Calculated properties

* In5Hf4Mg (P4/mmm, tetragonal), neutral Hf vacancy (site 2 of 2), 40-atom supercell, elemental reference states: PBEsol defect formation enthalpy ΔHf 1.21 eV
* Pt7PdTe12 (Pm, monoclinic): PET-OMat-S (machine-learned potential) B0 48 GPa
* Pd5Ag2 (C2/c), (001) surface, 7.1 Å film: r2SCAN+SOC mean density of states in a window of roughly ±0.2 eV centred on EF 1.482 states/eV per atom
* Mn5B3 (Fmmm, orthorhombic), neutral B vacancy (9-fold site), 32-atom supercell, Mn-rich conditions: MACE-MPA-0 (machine-learned potential) defect formation enthalpy ΔHf 0.67 eV
* ordered HgS0.6Se0.4 (C2, monoclinic), (100) face, film thickness 14.2 Å: WC ionization potential (IP) 5.58 eV
* CoFe3Si4 (R3, rhombohedral), neutral Si antisite on the Co site, simulation box of 32 atoms: r2SCAN mean density of states in a window of roughly ±0.4 eV centred on EF 0.380 states/eV per atom, spin polarization ratio near the Fermi energy -18.50 %, total magnetic moment per cell 7.316 μB, largest local magnetic moment (spin contribution) 1.046 μB
* Si, (311) face, H-terminated 16.4 Å slab: r2SCAN surface energy referenced to the bulk and molecular H2 0.397 J m⁻²
* hexagonal WO3 (P6/mmm), Ti substituting for W, 16.7% Ti: HSE06 (remark: doubtful: the moment doesn't fit the electron count, so bands are partly filled on this k-mesh) calculated largest spacing between adjacent energy levels near the Fermi level 1.297 eV, calculated occupied-unoccupied gap 0.000 eV, total magnetic moment per cell 1 μB, largest local magnetic moment (spin contribution) 0.161 μB; vs experiment: WO3 (P6/mmm): band gap = 2.81 eV (nanostructure, UV-vis diffuse reflectance)
* Mn2FeCo (R3m): PBEsol ΔEf 0.03 eV/atom
* ordered Hf0.625Zr0.375N (P2/m, monoclinic): SevenNet-l3i5 (machine-learned potential) G_Hill 123.4 GPa, polycrystalline Young's modulus (Hill) 318.6 GPa, Poisson's ratio (Voigt–Reuss–Hill average) 0.291
* Cr3Ca2O8 (C2/m, monoclinic), neutral O vacancy (site 2 of 3), simulation box of 26 atoms: r2SCAN+rVV10 (remark: doubtful: the average over energy may be far from the value at the Fermi level itself, and can even change the other way) mean density of states in a window of roughly ±0.4 eV centred on EF 0.290 states/eV per atom
* Ir3V (P63/mmc, hexagonal), (0001) face, film thickness 6.5 Å: r2SCAN+SOC workfunction 5.41 eV
* Ga2Cu2Y (P4/nmm, tetragonal), (100) face, film thickness 6.1 Å: r2SCAN workfunction 3.95 eV
* AlZr6As2, slab cut parallel to the (10-10) plane, film thickness ~13 Å, plane indexed on the ordered lattice, Ti replacing the outermost Zr atoms: HSE06 mean density of states in a window of roughly ±0.2 eV centred on EF 0.374 states/eV per atom, spin polarization ratio near the Fermi energy 0.28 %, largest local magnetic moment (spin contribution) 1.333 μB
* ordered In0.25Ga0.5Al0.25Sb (P-42m, tetragonal), Ni substituting for Ga, 1/8 substitution: MACE-MPA-0 (machine-learned potential) substitution energy E_sub 0.65 eV
* Bi2In6Ni (P-62m, hexagonal): HSE06 (remark: doubtful) mean density of states in a window of roughly ±0.2 eV centred on EF 0.345 states/eV per atom
* Sc2C (P-3m1, trigonal), Ti substituting for Sc, 1/18 substitution: HSE06 mean density of states in a window of roughly ±0.4 eV centred on EF 0.587 states/eV per atom
* Ga2In4P3Sb3 (P1, triclinic), Al substituting for In (site 2 of 2), 1/8 substitution: PBEsol substitution energy E_sub -0.31 eV
* MgHfZrZn (P4mm), Ta substituting for Hf, 1 in 8: r2SCAN a 3.100 Å, lattice constant c 8.301 Å, mean dopant-site bond length (CN = 12) 3.118 Å, ΔV/V (per-atom volumes) -1.187 %
* RuNb5 (P4/mmm, tetragonal), (110) face, film thickness 9.1 Å: r2SCAN mean density of states in a window of roughly ±0.2 eV centred on EF 1.088 states/eV per atom
* TiPd2 (I4/mmm), W substituting for Pd, 1 in 18: SG4 mean density of states in a window of roughly ±0.4 eV centred on EF 0.740 states/eV per atom
* AgNi2La2 (P4/mbm, tetragonal), (101) face, film thickness 11.8 Å: HSE06 (remark: doubtful: it includes the strain energy of another functional's geometry) surface energy 1.08 J m⁻²
* VTa2O6 (C2/m, monoclinic): r2SCAN+rVV10 magnetic moment per atom 0.33 Bohr magnetons per atom
* orthorhombic CuGeO3 (Pmma, orthorhombic), B substituting for Ge, 1/8 substitution: r2SCAN+rVV10 (remark: not the ground state) total magnetic moment per cell 7 μB, largest local magnetic moment (spin contribution) 0.663 μB